Simulation summary

According to LDA, trigonal In2Ir2MgY [P-3m1] has a D(E) averaged from about 0.2 eV below to about 0.2 eV above EF of 0.407 states/eV per atom.
At the r2SCAN level, Ca3S2Te [P-3m1] shows a lattice constant a of 4.184 Å, a c of 10.32 Å, a mass density of 3.309 g/cm3, a mean NN distance of 2.933 Å, a shortest Te–neighbor distance in the first coordination shell of 3.110 Å and a longest Te–neighbour distance in the first coordination sphere of 3.110 Å.
According to r2SCAN+D3(BJ), trigonal ordered In0.5Ga0.5S0.5Se0.5 [P3m1] (under biaxial strain of -0.75% in the (0001) plane) has an energy relative to the unstrained structure of 1.003 meV per atom and a mean in-plane stress (negative in compression) of -0.802 GPa.
According to PBEsol, trigonal ordered Ga0.5Al0.5N [P3m1] (cell parameters taken from InAlN2) has an electron effective mass m* of 0.16 mₑ.
At the PBEsol level, Ce2Ru2Zn [Immm] (remark: without LO-TO splitting) shows an ω_max(Γ) of 235 1/cm.
According to HSE06, cubic spinel CdIn2O4 (ε_[001] = -0.5%, uniaxial) has a volume of 14 Å^3/atom. When unstrained CdIn2O4 (Fd-3m) is measured, the volume is 13.75 Å³/atom (diffraction).
At the HSE06+BSE level, AlB3N4 [P-43m] (-1.5% uniaxial strain along [110], other dimensions held) shows a n_BSE(589 nm) of 2.192.
According to HSE06+D3(BJ), triclinic AsFS3Se2 [P1] (remark: doubtful: it relaxed to a cell whose proportions differ from the given one's by over 8%) has an electron effective mass m* of 0.67 mₑ.